DFT results

Ag$_{2}$ZnSnS$_{4}$ (AZTS) (No. 121)
functional: B3PW91
calculated band gap: 1.69 eV

cubic perovskite rubidium tantalate
functional: GLLB-SC
calculated smallest direct gap: 4.666 eV

AsBiSb$_{2}$Y$_{4}$ (No. 65), (001)-plane biaxial strain: -2.4%
functional: GGA-PBEsol
density of states within about 0.2 eV of the Fermi level: 0.163 states/eV per atom
energy relative to the unstrained cell: 13.71 meV/atom
mean in-plane stress, positive in tension: -3.420 GPa

Ba5P4 (Cmce), +1.5% biaxial strain in the (001) plane
functional: DD-r2SCANH
calculated smallest direct gap: 2.010 eV

Co$_{4}$Ir (No. 166)
functional: GGA-PBEsol
volume: 11.4 Å³ per atom

La$_{2}$TiY (No. 47)
functional: GGA-PBEsol
density of states within about 0.2 eV of the Fermi level: 1.394 states/eV per atom
mean Fermi velocity: 2.893 10⁵ m/s
shear modulus (Hill average): 21.15 GPa
Young's modulus (Hill average): 53.89 GPa
Drude plasma energy (mean over directions): 4.154 eV
Drude plasma energy (in the basal plane): 4.480 eV

CGe$_{2}$Si$_{2}$ (No. 160), (0001)-plane biaxial strain: +2.4%
functional: TM
density of states within about 0.2 eV of the Fermi level: 0.109 states/eV per atom

PbSiSn$_{2}$ (No. 12)
functional: optB86b-vdW
density of states within about 0.4 eV of the Fermi level: 0.220 states/eV per atom

D019 Co$_{3}$W, (10$\bar{1}$0)-plane biaxial strain: +1.5%
functional: CHGNet 0.3.0 (machine-learned potential)
volume: 11.7 Å³ per atom
observed: unstrained Co3W (P63/mmc): volume = 11.69 Å³/atom (diffraction)

GaGeNa (No. 194)
functional: SevenNet-l3i5 (machine-learned potential)
bulk modulus: 31 GPa

wurtzite-derived Mg$_{2}$N$_{3}$P, under uniaxial strain of +1% in the [001] direction
functional: LDA
calculated band gap: 3.59 eV
observed: unstrained Mg2N3P (Cmc21): optical gap = 5.0 eV (at an unstated temperature, by diffuse reflectance spectroscopy)

MoNV$_{2}$ (No. 12)
functional: r2SCAN+SOC
energy of formation: -0.67 eV per atom